## Zn3Sn2Se5 (I4/mmm)
hybrid DFT (HSE06) results
theoretical band gap: 0.0 eV

## CuCoSnSe4 (Imma)
MACE-MPA-0 (machine-learned potential) results
volume: 21 Å³/atom

## zircon-type ScVO4 (I41/amd)
N12-SX results
onset of strong absorption (10 per μm): 5.061 eV
reflectance at 589 nm: 13.98 %
refractive index at 589 nm: 2.194
extinction coefficient at 589 nm: 0.000
refractive index at 193 nm: 2.427
extinction coefficient at 193 nm: 1.074

## Pt4Se (P-421c)
DFT (PBEsol) results
density of states within about 0.4 eV of the Fermi level: 0.613 states/eV per atom

## AlCu5 (P2/m)
optB86b-vdW results
density of states within about 0.2 eV of the Fermi level: 0.273 states/eV per atom

## AuAg4 (I4/mmm)
EAM (force field) results
bulk modulus: 110 GPa

## AgCuHgPbS4 (I-4)
DFT (r2SCAN) results
formation energy: -0.2 eV/atom

## Li2MoF6 (P312), -1% biaxial strain in the (0001) plane
DFT (r2SCAN) results
volume: 11 Å³/atom
expt.: unstrained Li2MoF6 (P42/mnm): volume 11.21 Å³/atom (diffraction)

## Sr2CoGe (R3m), -1% uniaxial strain along [0001]
SG4 results
theoretical band gap: 0.0 eV

## EuMg5 (C2/m)
hybrid DFT (HSE06) results
theoretical band gap: 0.0 eV

## TlRbLa2O4 (P-6m2)
LDA (VWN) results
remark: doubtful
electron effective mass: 1.91 m_e

## CaFeSi2 (Cmcm), at 7.5 GPa
DFT (PBEsol) results
volume: 16 Å³/atom

## TeSe2 (P21)
RPA@r²SCAN results
formation energy: 0.0 eV/atom

## B6NP5 (Pmm2), +3% biaxial strain in the (001) plane
DFT (r2SCAN) results
onset of strong absorption (10 per μm): 3.678 eV
reflectance at 589 nm: 26.67 %
refractive index at 589 nm: 3.135
extinction coefficient at 589 nm: 0.057
refractive index at 193 nm: 3.697
extinction coefficient at 193 nm: 3.146

## Zr6GaSi (P-6m2)
SCAN results
reflectance at 589 nm: 57.30 %
refractive index at 589 nm: 3.410
extinction coefficient at 589 nm: 3.534
refractive index at 193 nm: 1.597
extinction coefficient at 193 nm: 2.626

## Ge2Bi2Te5 (P1)
GW (G0W0 from r²SCAN) results
theoretical band gap: 0.3 eV